ScMnF5 (C2/c), neutral Cu interstitial, 28-atom cell by DD-RSH-CAM -> computed largest energy gap near the Fermi level 3.869 eV, computed energy of the lowest unoccupied state relative to the highest occupied state 3.869 eV, cell spin magnetic moment 19 μ_B, largest on-site spin moment 4.518 μ_B
cubic BaSnO3 (Pm-3m), Ag substituting for Sn, 1 in 7 by HSE06 -> computed largest energy gap near the Fermi level 1.005 eV, computed energy of the lowest unoccupied state relative to the highest occupied state 0.000 eV, cell spin magnetic moment 1 μ_B, largest on-site spin moment 0.466 μ_B [observed: undoped BaSnO3 (perovskite, Pm-3m): band gap 3.1 eV]
lead tin sulfide Pb3SnS4 (Pm), Cu-for-Sn substitution, on 1 of 4 sublattice sites by HSE06 -> computed largest energy gap near the Fermi level 0.489 eV, computed energy of the lowest unoccupied state relative to the highest occupied state 0.000 eV
HfSiC2 (Pmc21), neutral Si vacancy, calculated in a cell of 32 atoms by HSE06 -> computed largest energy gap near the Fermi level 1.105 eV, computed energy of the lowest unoccupied state relative to the highest occupied state 1.105 eV
SnI2 (C2/m), Te substituting for I (site 2 of 3), 1 in 18 by optB88-vdW (remark: doubtful: the moment doesn't fit the electron count, so bands are partly filled on this k-mesh) -> computed largest energy gap near the Fermi level 1.165 eV, computed energy of the lowest unoccupied state relative to the highest occupied state 0.000 eV [observed: SnI2 (C2/m): optical gap 2.57 eV (the direct exciton band, at 13 K, by polarised reflectivity, on a single crystal)]
WMo2S5Te (P3m1) by HSE06 -> computed largest energy gap near the Fermi level 0.314 eV, computed energy of the lowest unoccupied state relative to the highest occupied state 0.314 eV
MgCdZn2S4 (I-42m), Cl substituting for S, 1 in 20 by PBEsol -> computed largest energy gap near the Fermi level 1.906 eV, computed energy of the lowest unoccupied state relative to the highest occupied state 0.000 eV
SnPt2S4Se2 (P3m1) by PBEsol -> computed largest energy gap near the Fermi level 0.563 eV, computed energy of the lowest unoccupied state relative to the highest occupied state 0.563 eV